DFT (r2SCAN) gives HP-Bi2O3 (-1.6% biaxial strain in the (10-10) plane) a calculated smallest direct gap of 2.079 eV. In the lab, unstrained Bi2O3 (β, tetragonal, P-421c) shows a band gap of 2.58 eV. DFT-PBEsol predicts that BaCaTe2 (barium calcium telluride) in R-3m, rhombohedral has a calculated smallest direct gap of 1.976 eV. DFT (r2SCAN) gives SrGeTe2 in R-3m a calculated smallest direct gap of 1.869 eV. mTASK gives TiSi5C6 in P3m1, trigonal a calculated smallest direct gap of 1.867 eV. r²SCANh gives epsilon-InSe in P-6m2 (+2.4% biaxial strain in the (0001) plane) a calculated smallest direct gap of 0.805 eV. In the lab, unstrained InSe (P-6m2) shows a band gap of 1.31 eV (4 K, near-band-edge photoluminescence peak). hybrid DFT (HSE06) gives ZrLiNO in P-6m2, hexagonal a calculated smallest direct gap of 2.755 eV. sX-LDA gives Cs2RbI3 (cesium rubidium iodide) in P-3m1, trigonal a calculated smallest direct gap of 4.181 eV. r²SCANh gives HgCd4STe4 in R3m (+1.6% biaxial strain in the (0001) plane) a calculated smallest direct gap of 0.805 eV.